Computed values

Tl3Ni4InO14 (R-3m), temperature: 900, bands: hse06, carriers: electrons, doping: 19 by derived from AMSET without the carriers' screening of phonons (r²SCAN's bands fitted to HSE06's, with spin-orbit coupling), and from the phonons' Boltzmann equation (r²SCAN+U) -> dimensionless figure of merit at 900 K, optimised over electron concentration, with the phonon thermal conductivity scaled from 300 K 0.61
HfTe5 (Cmcm) by DFT-r2SCAN -> atomic volume 35.4 Å³ per atom [expt.: volume 32.95 Å³/atom (diffraction)]
GeS (Cmcm) by r²SCAN+D4 with independent particles and HSE06's gap -> polarization-dependent absorption edge shift 1.47 eV, photovoltaic efficiency limit for an absorber thickness of 500 nm 23.4 %, ε∞ (IPA) 8.00, α(589 nm) 18.07 per μm [expt.: GeS (Pnma): electronic permittivity 14.8 (along c)]
SnGeSe2 (P21/c), temperature: 600, bands: hse06, carriers: electrons, doping: 19 by phonons at Γ and the response to a field (r²SCAN+rVV10) -> static relative permittivity supplied to AMSET 26.6, effective polar phonon energy 21 meV
Cs4SnO4 (C2/c), (021) surface by DFT-r2SCAN -> ionization potential (IP) 3.02 eV
CdAs2Cl2 (R-3m) by rev-vdW-DF2 -> theoretical lowest direct bandgap 0.86 eV
Sc2S3 (R-3c) by r²SCAN+rVV10 -> atomic volume 21.0 Å³ per atom
LiCa2Y2AsS4 (C2/m), (101) surface by r²SCAN+rVV10 -> γ_surf 0.71 J m-2
fluorapatite (Ca5(PO4)3F) by DFT-r2SCAN -> ρ 3.21 g/cm^3, energy relative to the most stable decomposition products -40 meV per atom, cohesive energy (E_coh) 5.90 eV atom⁻¹ [expt.: density 3.2007 g/cm³ (fluorapatite, 298 K, X-ray density, X-ray diffraction)]
SrOs2RhIrB4 (P2), (1 0 1) surface by DFT-r2SCAN -> electron work function 2.85 eV
Sc2InS4 (Fd-3m) by DFT-r2SCAN -> formation energy per atom -1.72 eV atom⁻¹
AgFePt2O6 (C2/m) by r²SCAN+U -> shear modulus G 23 GPa, Young's modulus 61 GPa